Calculated properties

- trigonal Pt3S2Se4 (P-3m1), neutral H in an interstitial position, 36-atom cell: GGA-PBE density of states within about 0.4 eV of the Fermi level 0.238 states/eV per atom
- rhombohedral ordered Ga0.5Al1.5O3 (R-3), (11-20) surface, 9.7 Å film: r²SCAN (remark: doubtful: it includes the strain energy of another functional's geometry) surface energy 1.81 J/m2
- SnGeO4 (P-421m), (100) surface, 4.6 Å film: PBE0@PBE electron affinity 5.19 eV
- monoclinic InGa2AlO6 (Cm), neutral In on the Ga site (6-fold site), 30-atom cell, from the pure elements: PW91 (remark: doubtful: it includes the strain energy of another functional's geometry) formation energy 0.67 eV
- BiSb3Se4Te2, neutral Bi on the Se site (site 2 of 4) in a sheet, 20-atom cell: DFT-LDA (remark: doubtful) net spin moment of the cell 0.196 μB, largest spin moment on one atom 0.050 μB
- hexagonal WCu5 (P6322), (10-10) surface, 7.7 Å film: GGA-PBE calculated band gap 0.00 eV
- CoRhAl2 (P4/mmm), (110) surface, 8.3 Å film: r2SCAN+rVV10 (remark: doubtful) work function 4.93 eV
- Ag3CuNi2Sn2 (Amm2): r²SCAN density of states within about 0.4 eV of the Fermi level 0.460 states/eV per atom
- NiPt (R-3m), (10-10) surface, 5.4 Å film: EAM (force field) surface energy 2.56 J/m2
- quartz-type germanium dioxide, (0001) surface, 9.6 Å film: DFT-LDA (remark: doubtful: it includes the strain energy of another functional's geometry) surface energy 0.60 J/m2
- trigonal K2NaCl3 (P-3m1), neutral Na-site vacancy, under -1.2% of biaxial strain in the (0001) plane ({111} on the underlying cubic axes), 24-atom cell: GGA-PBE mean outward shift of the defect site's first shell of neighbours 0.150 Å, largest shift of a host atom 0.159 Å
- Ti3CN2 (P-3m1), (10-10) surface, 5.2 Å film: DFT-LDA (remark: doubtful: it includes the strain energy of another functional's geometry) surface energy 3.53 J/m2
- monoclinic CaMgCl4 (C2/m): HSE06@PBE calculated widest gap near the Fermi level 6.507 eV, calculated gap between filled and empty levels 6.507 eV
- hexagonal ordered GaTe0.5Se0.5 (P-6m2), neutral Te-site vacancy, 32-atom cell, from the pure elements: PBE+D3(BJ) formation energy 2.21 eV
- orthorhombic TiMoSi2 (Pmn21), (100) surface, 5.9 Å film: PET-MAD-S 1.6 (machine-learned potential) surface energy 1.93 J/m2
- 4H-SiC (P63mc): GGA-PBE lattice constant a 3.093 Å, lattice constant c 10.12 Å, density 3.175 g/cm³, mean distance to the nearest neighbour 1.894 Å, shortest distance between two atoms other than H 1.892 Å [expt.: a = 3.08 Å (4H, may contain about 1 at% Al, X-ray diffraction), density 3.2 g/cm³ (4-layer polytype, ceramic, sintered, mixed 4H/6H, powder with 1.69 wt% O)]
- rhombohedral sodium yttrium sulfide (NaYS2) (R-3m): GGA-PBEsol volume 22.1 Å³/atom [expt.: volume 22.49 Å³/atom (302 K, diffraction)]
- monoclinic Sn3S2 (P21/m), 2D form, 1 layer: vdW-DF-cx formation energy -0.22 eV/atom
- Ti2ZrRuO8 (Immm): rVV10 magnetic moment 0.17 μB/atom
- orthorhombic yttrium fluoride (YF3) (Pnma), (010) surface, 10.4 Å film: SCAN electron affinity 1.75 eV
- rhombohedral CrFeO3 (R-3), neutral Fe-site vacancy, 40-atom cell: GGA-PBEsol mean outward shift of the defect site's first shell of neighbours 0.126 Å, largest shift of a host atom 0.191 Å
- rhombohedral LiFe6Si4 (R-3m): GGA-PBEsol formation energy -0.41 eV/atom
- rhombohedral zinc silicon nitride (ZnSiN2) (R-3m), (11-20) surface, 8.5 Å film: DFT-LDA ionization potential 5.50 eV
- monoclinic GeSi2N4 (Pm), neutral N-site vacancy (site 6 of 8), 28-atom cell: r²SCAN (remark: doubtful) net spin moment of the cell 0.499 μB, largest spin moment on one atom 0.152 μB
- orthorhombic TiNbO4 (Cmmm), (100) surface, 9.9 Å film: optB86b-vdW+U (remark: doubtful: it includes the strain energy of another functional's geometry) surface energy 1.20 J/m2
- monoclinic Hf3SSe5 (Cm), 2D form, 1 layer: PBE+D3(BJ) electron affinity 4.96 eV
- LiTiO2 (P4/mmm): MACE-MPA-0 (machine-learned potential) formation energy -2.71 eV/atom
- monoclinic arsenic triselenide (As2Se3) (C2/m): DFT-LDA hole mass (harmonic mean over directions) 0.194 m_e
- Sc6AlInN8 (P2): TPSS (remark: doubtful: it includes the strain energy of another functional's geometry) formation energy -1.58 eV/atom
- ZrTiO4 (P2/c), neutral Ti vacancy, 36-atom cell, from the pure elements: r²SCAN (remark: doubtful: it includes the strain energy of another functional's geometry) formation energy 17.07 eV
- YAgPb (P-62m): GGA-PBE density of states within about 0.2 eV of the Fermi level 0.164 states/eV per atom
- hexagonal TaW2N3 (P-6m2), neutral N-site vacancy (next to 3 Ta and 3 W), 24-atom cell, from the pure elements: PET-OMAD-S (machine-learned potential) formation energy 2.02 eV